Simulation summary

According to DFT-r2SCAN, ThRu4B4 (P42/n) (no spin) has a volume of 12.6 Å3/atom.

As measured, SrHg2 (P6/mmm) has a volume of 27.13 Å³/atom (diffraction). According to DFT-r2SCAN, SrHg2 (I4/mmm) has a volume of 28.1 Å3/atom.

At the r²SCAN+rVV10 level, Co2O2(SO4)·3H2O (C2/c) shows a volume of 8.2 Å3/atom.

According to DFT-r2SCAN, CaPt2In (Cmc21) has a volume of 20.3 Å3/atom.

At the DFT-PBE level, FeNi4Al3 (Im-3m) shows a volume of 11.9 Å3/atom.

At the DFT-r2SCAN level, YPt4Al4 (P4/nmm) shows a volume of 16.6 Å3/atom.

According to r²SCAN+rVV10, Ni2Ta6C3S6 (C2/m) has a volume of 14.5 Å3/atom.

At the DFT-PBE level, LiLa2Pt3 (R-3m) shows a volume of 19.8 Å3/atom.

According to DFT-r2SCAN, MoH (P63/mmc) has a volume of 8.7 Å3/atom.

According to DFT-r2SCAN, LiIr2Al (Fm-3m) has a volume of 12.7 Å3/atom.

At the DFT-r2SCAN level, Fe3As (Pm-3m) shows a volume of 12.8 Å3/atom.

At the DFT-r2SCAN level, BeB2N2 (R-3m) shows a volume of 6.1 Å3/atom.

In experiments on MgH2 (P42/mnm), the volume is 10.27 Å³/atom (diffraction). According to DFT-r2SCAN, alpha-MgH2 (P42/mnm) has a volume of 10.0 Å3/atom.

In experiments on YRh2 (Fd-3m), the volume is 17.56 Å³/atom (diffraction). According to DFT-r2SCAN, YRh2 (Fd-3m) has a volume of 17.6 Å3/atom.

At the DFT-r2SCAN level, CuVF6 (P-1) shows a volume of 12.1 Å3/atom.

In the lab, KN3 (I4/mcm) shows a volume of 16.62 Å³/atom (diffraction). At the r²SCAN+rVV10 level, KN3 (P2/m) shows a volume of 16.3 Å3/atom.

At the r²SCAN+rVV10 level, CsPdCl3 (Ibam) shows a volume of 29.8 Å3/atom.

At the r²SCAN+U level, MnFeF4 (Pm) shows a volume of 12.2 Å3/atom.

At the DFT-r2SCAN level, Sb2O5 (C2/c) shows a volume of 14.4 Å3/atom.

At the r²SCAN+D4 level, ordered WSe0.5S1.5 (P-6m2) shows a volume of 18.8 Å3/atom.

Measurements on TiCo3 (Pm-3m) find a volume of 11.38 Å³/atom (diffraction). At the DFT-r2SCAN level, L12 TiCo3 shows a volume of 11.5 Å3/atom.

When GeO2 (P42/mnm) is measured, the volume is 9.21 Å³/atom (diffraction). According to DFT-HSE06, GeO2 (I-4m2) has a volume of 17.6 Å3/atom.

At the DFT-r2SCAN level, CsMn2N2 (I4/mmm) shows a volume of 17.1 Å3/atom.

At the DFT-r2SCAN level, CdMnRhO4 (Imma) shows a volume of 11.9 Å3/atom.

According to r²SCAN+U, Mg2Ni5O8 (Immm) has a volume of 9.4 Å3/atom.

At the DFT-r2SCAN level, Au2MnAl (Cmmm) shows a volume of 16.2 Å3/atom.

In experiments on BiCuS2 (Pnma), the volume is 21.81 Å³/atom (diffraction). At the DFT-r2SCAN level, BiCuS2 (P-3m1) shows a volume of 22.2 Å3/atom.

At the DFT-r2SCAN level, LaBiAl2O6 (Pc) shows a volume of 11.0 Å3/atom.

According to DFT-r2SCAN, double perovskite La2MgMnO6 has a volume of 11.7 Å3/atom.

At the DFT-r2SCAN level, Rb2TiO3 (Cmce) shows a volume of 19.9 Å3/atom.

According to DFT-HSE06, Ra2BaPoO6 (R-3) has a volume of 18.5 Å3/atom.

According to DFT-r2SCAN, Na2C3O7 (P21) has a volume of 14.0 Å3/atom.